{"compound": "NaCl-type LaSb", "method": "revTPSS", "formation energy [eV per atom]": -1.32, "observed": "formation enthalpy = -1.54 eV/atom (NaCl type)"}
{"compound": "zinc blende InSb", "space_group": "F-43m", "method": "vdW-DF-cx", "formation energy [eV per atom]": -0.05, "observed": "formation enthalpy = -30.5 kJ/mol (298.15 K)"}
{"compound": "AcNiIrO₆", "space_group": "P312", "method": "r2SCAN+U", "formation energy [eV per atom]": -1.73}
{"compound": "Ni3Sn4", "space_group": "C2/m", "method": "LAK", "formation energy [eV per atom]": 0.00, "observed": "formation enthalpy = -168 kJ/mol"}
{"compound": "TiMn₂ Laves phase", "method": "B3LYP", "formation energy [eV per atom]": 0.04, "observed": "formation enthalpy = -87 kJ/mol (at 298 K, by drop calorimetry)"}
{"compound": "Y₃InSe", "space_group": "Pnma", "method": "r2SCAN+rVV10", "formation energy [eV per atom]": -1.11}
{"compound": "C15 ZrV₂", "space_group": "Fd-3m", "method": "r2SCANh", "formation energy [eV per atom]": -0.02}
{"compound": "Ba₁₂As₅N₂", "space_group": "C2/m", "method": "r2SCAN+rVV10", "formation energy [eV per atom]": -1.04}
{"compound": "AlTi₄N₃", "space_group": "P6₃/mmc", "method": "r2SCANh", "formation energy [eV per atom]": -1.64}
{"compound": "ErSi2", "space_group": "P6/mmm", "method": "r2SCAN0", "formation energy [eV per atom]": -0.47}
{"compound": "Ba3V4O13", "space_group": "C2/c", "method": "r2SCAN0", "formation energy [eV per atom]": -2.97}
{"compound": "H-phase Ti₂CS", "method": "r2SCANh", "formation energy [eV per atom]": -1.44}
{"compound": "BiMnO₃", "space_group": "C2/c", "method": "r2SCAN0", "formation energy [eV per atom]": -1.59}
{"compound": "Ti₅Ge₃", "space_group": "P6₃/mcm", "method": "r2SCAN0", "formation energy [eV per atom]": -0.76, "observed": "formation enthalpy = -0.723 eV per atom (by the third law with an estimated entropy, at 298 K, by Knudsen effusion mass spectrometry)"}
{"compound": "Sr₄AsSe₂", "space_group": "Cmcm", "method": "r2SCAN+rVV10", "formation energy [eV per atom]": -1.77}